Simulation summary

Q: What does DFT-r2SCAN give for the (20-25) facet of Mo6Ni7 [No. 166]?
A: The E_surf is 2.8 J/m².

Task: estimate the DFT-HSE06 result for Cu2InGaTe4 [I-4].
Answer: theoretical minimum vertical gap between the valence and conduction bands 1.22 eV and theoretical band gap including spin-orbit coupling 0.96 eV
In the lab, Cu2InGaTe4 (alloy, I-42d) shows a band gap of 1.27 eV (film, optical absorption).

Q: What does DFT-r2SCAN give for Pd5B [No. 14]?
A: The elastic shear modulus is 44 GPa and the Young's modulus of elasticity is 121 GPa.

Task: estimate the DFT-r2SCAN result for the (-111) surface of NiGa7Si8O28 [P1] (remark: may be polar).
Answer: E_surf 1.2 J/m²